Simulation summary

PBEsol run on Mg4STe3 [Cm], -1% biaxial strain in the (001) plane (remark: without LO-TO splitting) finished: top zone-centre optical mode = 331 cm-1
SG4 run on Ca2AlTaO6 [Fm-3m] finished: bulk modulus = 188 GPa
PBEsol run on H2CdO2 [Cm], +3% biaxial strain in the (001) plane finished: cell volume per atom = 10.0 Å3/atom [observed: unstrained H2CdO2 (Cm): volume = 9.85 Å³/atom (diffraction)]
SevenNet-l3i5 (machine-learned potential) run on BiSrBO₄ [C2/m, monoclinic] (remark: without LO-TO splitting) finished: top zone-centre optical mode = 1248 cm-1
HSE06 run on Al₃Co₂Ag [P4/mmm, tetragonal] finished: c33 = 166.2 GPa, c44 = 77.42 GPa, ν_H = 0.260, polycrystalline P-wave velocity = 6.216 km s⁻¹, shear sound speed (polycrystalline) = 3.542 km s⁻¹, θ_D from elastic constants = 499.3 K
Stillinger-Weber (force field) run on Zn₆CdS₇ [R3m, rhombohedral] finished: cell volume per atom = 20.4 Å3/atom
r2SCAN run on PdTiS₂ [R3̄m, rhombohedral] finished: ΔH_f = -1.08 eV atom⁻¹
r2SCAN+SOC run on NbSe₂IBr [P1̄, triclinic] finished: theoretical lowest direct band-gap energy E_dir = 1.175 eV